First-principles data

Compound; Symmetry; Case; Method; Remark; Bulk modulus B [GPa]; experiment
NbAs; I41md; on the lattice of NbP; SevenNet-l3i5 (machine-learned potential); -; 284; NbAs (tetragonal, I41md): bulk modulus 180 GPa (high-pressure XRD)
Cd4HgZnTe6; P3m1; -; PET-OMAD-S (machine-learned potential); -; 41; -
SnCd₂S₂Te; P3̄m1; -; PET-OMAD-S (machine-learned potential); -; 63; -
Cd₂SeTe; P4̄m2; -; bond-order (force field); -; 44; -
Ga₄PAsSb₂; Amm2; under 1 GPa; MACE-MPA-0 (machine-learned potential); -; 60; -
PuSi2; Cmmm; -; PET-OMat-S (machine-learned potential); -; 80; -
Co8Pt; I4/mmm; -; MEAM (force field); -; 202; -
CuSmGe; P4/nmm; -; PET-OMat-S (machine-learned potential); not the ground state; 84; -
antifluorite K2O; Fm-3m; -; HSE06 hybrid DFT; -; 31; -
Pb₂Zn₂Ba₃Si₂; Cm; -; MACE-MPA-0 (machine-learned potential); -; 36; -
NbTaMn; P3m1; -; MACE-MPA-0 (machine-learned potential); -; 188; -
CrK₂Cl₂Br₂; I4/mmm; -; PET-OMat-S (machine-learned potential); -; 20; -
BaCs₂Te₂; Ibam; -; PET-OMAD-S+D3(BJ) (machine-learned potential); -; 12; -
Ti4Ru3Cu; C2/m; -; PET-OMAD-S (machine-learned potential); -; 184; -
AlAgPtSc; F4̄3m; -; HSE06 hybrid DFT; -; 134; -
Ir₅Fe₂Si; Pbam; -; r2SCAN meta-GGA; not the ground state; 286; -
AlGa₃BAs₅; R3m; -; PET-OMat-S (machine-learned potential); -; 68; -
AlIrF₆; R3̄; -; DFT (PBEsol); -; 46; -
ZrSb; P2₁3; -; r2SCAN meta-GGA; -; 110; -
PtZrSSe₃; Pm; -; r²SCAN+D3(BJ); -; 39; -
Na₃BrI₂; Cm; P1 ordering; PET-OMat-S (machine-learned potential); -; 12; -
PdO₂F; C222₁; at the lattice parameters of NiO₂F; r2SCAN meta-GGA; -; 264; -
RuNi2Si4; R-3m; -; DFT (PBEsol); -; 180; -
Cu3Au-type Ir₃Ta; -; -; HSE06 hybrid DFT; -; 365; -
Sr2BiI; R-3m; -; HSE06 hybrid DFT; -; 21; -
SnBa₂Te₃; P3̄m1; -; r2SCAN meta-GGA; -; 34; -
fluorite-type NiSi₂; -; -; DFT-LDA; -; 165; -
TiZr₄ScGe₄; P4/m; -; HSE06 hybrid DFT; -; 131; -
Au2Cu3NiIn2; Amm2; -; DFT (PBEsol); -; 141; -
PbSnAg₂Te₄; Fmm2; -; PET-OMat-S (machine-learned potential); -; 31; -
ScLaO₃; Imma; -; DFT (PBEsol); -; 162; -
MgCd2HgSTe3; Pm; -; PET-OMat-S (machine-learned potential); -; 36; -